Simulation summary

Within PBEsol, monoclinic WO3 in P21/c, no. 14 (under biaxial strain of +1.6% in the (001) plane) is found to have an average volume per atom of 14.0 Å³ per atom. In experiments on unstrained WO3 (P21/c), the volume is 13.24 Å³/atom (diffraction).

Within PBE+D3(BJ), Mo3ReS5Se3 in Pm, no. 6 (under biaxial strain of -1.5% in the (001) plane) is found to have an average volume per atom of 17.4 Å³ per atom.

Within PBEsol, Pt2AgCu5 in Cmmm (-1.5% biaxial strain in the (010) plane) (remark: doubtful) is found to have a N(E) within ~0.2 eV of E_F of 0.378 states/eV per atom.

Within PBE, Ba2TiSnO6 in P4/mmm, no. 123 (-2.4% biaxial strain parallel to (100), zero out-of-plane strain) is found to have a strain energy of 19.20 meV atom⁻¹ and a half-trace of the in-plane stress tensor (compression negative) of -9.958 GPa.

Within MACE-MPA-0 (machine-learned potential), ordered TaMo0.5W0.5Si4 in C222, no. 21 is found to have a G_VRH of 157.5 GPa, an isotropic Young's modulus in the Voigt–Reuss–Hill (VRH) scheme of 391.3 GPa, a Poisson's ratio (Voigt–Reuss–Hill average) of 0.243, a longitudinal acoustic velocity (polycrystalline average) of 7.322 km s⁻¹, a transverse sound velocity v_t of the polycrystalline aggregate of 4.269 km s⁻¹ and a Debye temperature from elastic wave velocities of 586.7 K.

Within PBE, SrY2Si2 in P4mm, no. 99 ([001] axis strained uniaxially by -2%) is found to have a strain energy of 0.871 meV atom⁻¹ and a uniaxial tensile stress (negative in compression) of -0.328 GPa.

Within PBEsol, Pb2GeSe3 in P3m1 (P3m1 order with 33% unlike pairs) is found to have a density of 7.711 g/cm³, a lattice parameter a of 4.171 Å and a unit cell dimension c of 20.69 Å.

BaAl2SnO6 in R32, no. 155 (at a pressure of 5 GPa) was studied in HSE06@PBE, where its computed energy band gap equals 1.70 eV.

SnO2 in P213, no. 198 was studied in LDA, where its average volume per atom equals 19.1 Å³ per atom. Experimentally, SnO2 (P42/mnm) has a volume of 11.92 Å³/atom (diffraction).

Cu3Sn in P-6m2, no. 187 was studied in PBE, where its N(E) within ~0.2 eV of E_F equals 0.378 states/eV per atom.

zinc-blende CdSe (under biaxial strain of -0.75% in the (111) plane) was studied in PBEsol, where its average volume per atom equals 28.0 Å³ per atom. As measured, unstrained CdSe (P63mc) has a volume of 28.05 Å³/atom (diffraction).

ordered MoS1.5Se0.5 in P21/m, no. 11 ([010] axis strained uniaxially by +0.5%) was studied in PBE+D3(BJ), where its lattice parameter a equals 5.496 Å, its length of lattice vector b equals 3.195 Å, its unit cell dimension c equals 12.28 Å, its density equals 5.655 g/cm³, its mean nearest-neighbor separation equals 2.419 Å and its shortest Se–neighbor distance in the first coordination shell equals 2.519 Å.

Within PBE, ordered Zr0.25Hf0.75O2 in C222, no. 21 is found to have a m_e* of 0.65 m_e.

Within PBE, PbGe in F-43m, no. 216 (lattice fixed to that of SnGe) is found to have a N(E_F) of 0.113 states/eV per atom.

Within PBE, TaTi2C2Si in P-6m2, no. 187 (remark: doubtful: the average over energy may be far from the value at the Fermi level itself, and can even change the other way) is found to have a N(E) within ~0.4 eV of E_F of 0.367 states/eV per atom.

Within LDA, KLaZr2O6 in Amm2, no. 38 is found to have a hole conductivity effective mass (directional harmonic mean) of 1.384 m_e.